Computed values

DFT-r2SCAN run on Gd2Si2O7 (P-1), (001) surface finished: surface energy = 0.90 J/m^2
r2SCAN+rVV10 run on Sc4GeSi2Te (Cmcm, orthorhombic) finished: formation enthalpy = -1.00 eV per atom
DFT-r2SCAN run on FeIrAl2 (Fm-3m, cubic) finished: bulk elastic modulus = 186 GPa
DFT-HSE06 run on K8OSe3 (Pm-3m) finished: calculated electronic band gap = 2.57 eV
DFT-r2SCAN run on Zr4NbHgCdTlB8 (P3m1, trigonal) finished: average surface energy γ_avg of the Wulff particle = 0.86 J/m^2, Wulff area ratio A_{hkl}/A_total for the dominant form = 74 %, flatness of the equilibrium crystal habit = 5.25, Wulff shape elongation = 1, sphericity Ψ of the equilibrium particle shape = 0.59, 5 nm particle formation energy = -0.617 eV per atom
r2SCAN+rVV10 run on Zn15Al (P-6m2, hexagonal), face: (0 0 1) finished: average surface energy γ_avg of the Wulff particle = 0.86 J/m^2, Wulff area ratio A_{hkl}/A_total for the dominant form = 37 %, flatness of the equilibrium crystal habit = 1.71, Wulff shape elongation = 1, sphericity Ψ of the equilibrium particle shape = 0.89, 5 nm particle formation energy = 0.118 eV per atom
DFT-HSE06 run on Na4AlSe3 (C2/m, monoclinic) finished: calculated electronic band gap = 2.85 eV
DFT-HSE06 run on X2-Lu2SiO5 (C2/c, monoclinic) finished: calculated minimum direct energy gap = 6.21 eV; vs expt.: optical gap 6.6 eV (8 K)
r2SCAN+rVV10 run on ordered Sn0.1Ge0.9(231) (I-4, tetragonal) (remark: may be polar) finished: surface energy = 1.22 J/m^2
DFT-r2SCAN run on MoIr5Pt3 (Imm2) finished: density = 20.67 g cm⁻³, E_compound − E_competing phases = 18 meV atom⁻¹, E_coh per atom = 6.63 eV per atom, DOS(EF) = 0.65 per eV per atom
DD-RSH-CAM with spin-orbit coupling run on ZnGeN2 (I-42d, tetragonal) finished: calculated smallest vertical gap relative to the band gap Eg, both from DD-RSH-CAM = 0.00 eV
DFT-r2SCAN run on IrPO4 (Cmcm) finished: net magnetization = 0.00 μB per atom
DFT-r2SCAN run on LaSbS3 (Pna21, orthorhombic) finished: average volume per atom = 25.7 Å3/atom
r2SCAN+rVV10 run on Ga7AlP8 (F-43m) finished: density = 3.93 g cm⁻³, E_compound − E_competing phases = 2 meV atom⁻¹, E_coh per atom = 3.87 eV per atom
r2SCAN+U run on KMnO(PO4) (Pna21, orthorhombic) finished: shear modulus μ = 67 GPa, Young's modulus = 165 GPa
DFT-r2SCAN run on Zr2Mo2C3 (C2/m), (31-1) surface finished: surface energy = 1.89 J/m^2